Calculated properties

Experiment gives unstrained Cu (Fm-3m) a resistivity of 1.72 μΩ cm (bulk) and an electron–phonon coupling constant of 0.08 (femtosecond pump-probe reflectivity). Experiment gives unstrained Cu (fcc, Fm-3m) a resistivity of 1.7 μΩ cm (293 K).
Q: What does PBEsol give for copper (Cu) (#225) ((001) in-plane biaxial strain of -2.4%)?
A: The phonon contribution to the basal-plane electrical resistivity at 300 K is 1.627 μΩ·cm, the c-axis electron-phonon resistivity at 300 K is 1.613 μΩ·cm, the dimensionless electron–phonon coupling λ_el-ph is 0.117 and the mean free path l_e of conduction electrons at 300 K is 41.15 nm.

When MgB2 (P6/mmm) at ambient pressure is measured, the band gap is 0 eV (a metal, no gap).
Q: What does r²SCAN give for AlB2-type magnesium diboride (#191) (under 10 GPa)?
A: The theoretical bandgap energy is 0.00 eV.

When Nb3Au (Pm-3n) is measured, the volume is 17.56 Å³/atom (diffraction).
Task: estimate the SevenNet-l3i5 (machine-learned potential) result for A15 Nb₃Au.
Answer: cell volume per atom 18.2 Å³ per atom

Task: estimate the PBEsol result for sodium azide (NaN₃) (#166).
Answer: cell volume per atom 14.6 Å³ per atom

Q: What does r²SCAN give for Zr3TiN4 (Cmmm)?
A: The cell volume per atom is 11.5 Å³ per atom.

When KBrF4 (I4/mcm) is measured, the highest zone-centre phonon is 530 cm⁻¹ (Raman spectroscopy).
Q: What does PBEsol give for potassium tetrafluorobromate (KBrF₄) (#140) (remark: without LO-TO splitting)?
A: The highest-frequency Γ mode without LO–TO splitting is 511 cm-1.

Task: estimate the PBEsol result for AgCuIn₂ (#164).
Answer: electrical resistivity at 300 K 8.3 μΩ·cm

Q: What does LDA (VWN) give for delafossite CuRhO₂ (#166)?
A: The theoretical minimum direct band gap is 0.915 eV.

Q: What does LDA give for NbTa₂C₃ (#164) (in the HfTa₂C₃ lattice)?
A: The near-Fermi-level density of states (DOS, window half-width ≈ 0.2 eV) is 0.334 states/eV per atom.

Task: estimate the r²SCAN result for rock salt tantalum carbide (#225) ((001) in-plane biaxial strain of -0.5%) (remark: without LO-TO splitting).
Answer: highest-frequency Γ mode without LO–TO splitting 558 cm-1

Q: What does LDA give for antifluorite lithium selenide (#225)?
A: The electron effective mass is 0.36 mₑ.

Measurements on GeO2 (P42/mnm) find a shear modulus of 150 GPa (tetragonal, isotropic average), a Young's modulus of 378 GPa (tetragonal), a C11 of 337.2 GPa (single crystal, ultrasonics), a C12 of 188.2 GPa (rutile structure, 298 K), a C13 of 187.4 GPa (single crystal, ultrasonics) and a C33 of 599.4 GPa (single crystal, ultrasonics).
Q: What does PET-OMAD-S (machine-learned potential) give for rutile germanium dioxide (#136)?
A: The Hill shear modulus is 130.3 GPa, the Young's modulus E in the Hill approximation is 328.4 GPa, the elastic tensor component C11 is 285.4 GPa, the elastic tensor component C12 is 177.1 GPa, the elastic tensor component C13 is 164.7 GPa and the elastic tensor component C33 is 528.9 GPa.

As measured, unstrained ZnSe (F-43m) has a volume of 22.76 Å³/atom (diffraction).
Task: estimate the Stillinger-Weber (force field) result for zinc blende ZnSe ((001) in-plane biaxial strain of -1.5%).
Answer: cell volume per atom 22.4 Å³ per atom

Task: estimate the PET-OMat-S (machine-learned potential) result for α-lithium oxide.
Answer: lowest ω_opt(Γ) (< 0 if imaginary) 440.6 cm-1, isotropic average of the lattice thermal conductivity tensor at 300 K 20.45 W/(m·K) and average lattice thermal conductivity of the isotopically pure crystal at 300 K 21.17 W/(m·K)

Q: What does PET-OMAD-S (machine-learned potential) give for HfMg₂B₆ (#166)?
A: The enthalpy of formation is -0.40 eV/atom.

Task: estimate the r²SCAN result for GaAlP₂ (#115).
Answer: directionally averaged hole effective mass (harmonic mean) 0.297 mₑ